DFT results

SnSi2O6 (C2) was studied in DFT (LDA), where its cell volume per atom equals 13.4 Å3/atom.
Ga2TeSe (R3m) was studied in PET-OMat-S+D3(BJ) (machine-learned potential), where its elastic constant C44 equals 11.62 GPa and its Poisson's ratio from the Hill-averaged bulk and shear moduli equals 0.237.
Within DFT-PBEsol, TiZrSr2O6 (Amm2) (at 8 GPa) is found to have a cell volume per atom of 12.5 Å3/atom.
Within DFT (LDA), PtHfS4 (P2/m) is found to have an orientationally averaged effective hole mass (harmonic average) of 0.592 mₑ.
Al4NiPt2Co (I4mm) (biaxially strained by +2% in the (001) plane) was studied in DFT-PBEsol, where its computed energy gap equals 0.00 eV.
In the lab, CuMg2 (Fddd) shows a volume of 18.22 Å³/atom (diffraction). Within DFT-PBEsol, CuMg2 (P6222) is found to have a cell volume per atom of 17.6 Å3/atom.
Within DFT (LDA), TaNbP2 (Pc) (-0.75% biaxial strain in the (001) plane) is found to have a cell volume per atom of 15.2 Å3/atom.
Measurements on FeNi3 (Pm-3m) find a volume of 11.14 Å³/atom (diffraction). awaruite (FeNi3) was studied in DFT-r2SCAN, where its cell volume per atom equals 10.8 Å3/atom.